First-principles data

## magnesium tin nitride (MgSnN2) (R-3m)
PET-OMat-S (machine-learned potential) results
bulk modulus: 149 GPa

## alpha-Ta2C (P-3m1), at 9 GPa
PET-OMAD-S (machine-learned potential) results
bulk modulus: 274 GPa

## ordered Sc0.5Al0.5N (P4/mmm)
PET-OMAD-S (machine-learned potential) results
bulk modulus: 207 GPa

## HfVMoC2 (R3m)
r²SCAN results
bulk modulus: 236 GPa

## B2NP (P-4m2), +3% uniaxial strain along [001]
GGA-PBEsol results
bulk modulus: 215 GPa

## 3R-silver indium oxide
GGA-PBEsol results
bulk modulus: 125 GPa

## TiMoN2 (P-6m2)
SevenNet-l3i5 (machine-learned potential) results
bulk modulus: 297 GPa

## zinc-blende gallium(III) antimonide, (001) in-plane biaxial strain of -2.4%
GGA-PBEsol results
bulk modulus: 59 GPa
experimental value: unstrained GaSb (F-43m): bulk modulus 57.92 GPa

## rutile-type osmium(IV) oxide
GGA-PBEsol results
bulk modulus: 314 GPa

## brucite MgH2O2, -1% uniaxial deformation along [11-20]
PBE+D3(BJ) results
bulk modulus: 59 GPa
experimental value: unstrained MgH2O2 (P-3m1): bulk modulus 42 GPa (quasi-hydrostatic compression)

## zinc-blende indium monoantimonide
GGA-PBEsol results
bulk modulus: 43 GPa
experimental value: bulk modulus 47 GPa (zincblende)

## β-cristobalite-like carbon dioxide
PET-OMAD-S (machine-learned potential) results
bulk modulus: 146 GPa
experimental value: bulk modulus 114 GPa (V (partially collapsed β-cristobalite), EOS fit to data up to 120 GPa, XRD equation of state)

## rock-salt TaC (Fm-3m), at 2.5 GPa
PET-OMAD-S (machine-learned potential) results
bulk modulus: 318 GPa
experimental value: TaC (Fm-3m) at ambient pressure: bulk modulus 330 GPa (298 K, isothermal)

## zinc-blende aluminium antimonide, (001) in-plane biaxial strain of +0.5%
GGA-PBEsol results
bulk modulus: 53 GPa
experimental value: unstrained AlSb (F-43m): bulk modulus 59.2 GPa (298 K, adiabatic)

## potassium sodium indium fluoride K2NaInF6 (Fm-3m)
CHGNet 0.3.0 (machine-learned potential) results
bulk modulus: 35 GPa

## tantalum molybdenum nitride TaMoN2 (Pmm2)
GGA-PBEsol results
bulk modulus: 366 GPa

## WTaGe2Si2 (P4/mmm)
GGA-PBEsol results
bulk modulus: 195 GPa

## CuAlTe2 (I-42d)
GGA-PBEsol results
bulk modulus: 58 GPa

## YLu2B6 (R-3m)
PET-OMAD-S (machine-learned potential) results
bulk modulus: 206 GPa

## rock-salt ScBi (Fm-3m)
GGA-PBEsol results
bulk modulus: 65 GPa

## strontium phosphide SrP (P-62m)
PET-OMAD-S (machine-learned potential) results
bulk modulus: 46 GPa

## B2 PdCu
DFT-LDA results
bulk modulus: 209 GPa

## ordered In0.5Al0.5N (R-3m), in the ScAlN2 lattice
GGA-PBEsol results
bulk modulus: 284 GPa

## Heusler ScPd2Sn (Fm-3m)
DFT-LDA results
bulk modulus: 156 GPa

## ordered Ta0.5Nb0.5C (P-3m1)
SevenNet-0 (machine-learned potential) results
bulk modulus: 250 GPa

## w-boron nitride, (10-10) in-plane biaxial strain of -2.4%
GGA-PBEsol results
bulk modulus: 450 GPa
experimental value: unstrained BN (wurtzite, P63mc): bulk modulus 410 GPa

## B2 RhZn
GGA-PBEsol results
bulk modulus: 200 GPa

## ordered Al0.25In0.75P (P-43m)
PET-OMAD-S (machine-learned potential) results
bulk modulus: 69 GPa

## fluorite-type copper dialuminide
PET-OMAD-S (machine-learned potential) results
bulk modulus: 99 GPa
experimental value: CuAl2 (I4/mcm): bulk modulus 117 GPa (powder, equation of state fit)

## A-type yttrium sesquioxide (P-3m1)
GGA-PBEsol results
bulk modulus: 151 GPa
experimental value: Y2O3 (Ia-3): bulk modulus 145 GPa

## Li-Cu-Sn compound Li2CuSn (F-43m)
GGA-PBEsol results
bulk modulus: 59 GPa

## ZrV2B6 (R-3m)
GGA-PBEsol results
bulk modulus: 271 GPa